How well do first-principles methods describe RhI3 (C2/m)?

Density. Calculations give 6.06 g/cm³ with r2SCAN+D4 and 6.17 g/cm³ with r2SCAN+rVV10. Experiment gives 6.4 g/cm³.

Band gap. Calculations give 1.90 eV with HSE06 hybrid DFT, 1.86 eV with DD-RSH-CAM with spin-orbit coupling, 1.18 eV with r2SCAN+D4 and 1.15 eV with r2SCAN+rVV10. In the lab it is 1.2 eV (optical gap, powder).

Formation energy. Calculations give -0.356 eV/atom with r2SCAN+rVV10 and -0.35 eV/atom with r2SCAN+D4. Measurements give -40 kcal/mol, or -0.434 eV/atom (formation enthalpy, 298 K).